DFT results

DFT (r2SCAN) gives trigonal cadmium metaarsenate (CdAs$_2$O$_6$) [P$\bar{3}$1m, #162] a volume per atom of 11.1 Å^3/atom. Measurements on it find a volume of 10.91 Å³/atom (293 K, diffraction).
DFT (r2SCAN) gives a (010)-oriented monoclinic AgMnInTe$_3$ surface [Cm, #8] a surface formation energy of 0.31 J m⁻².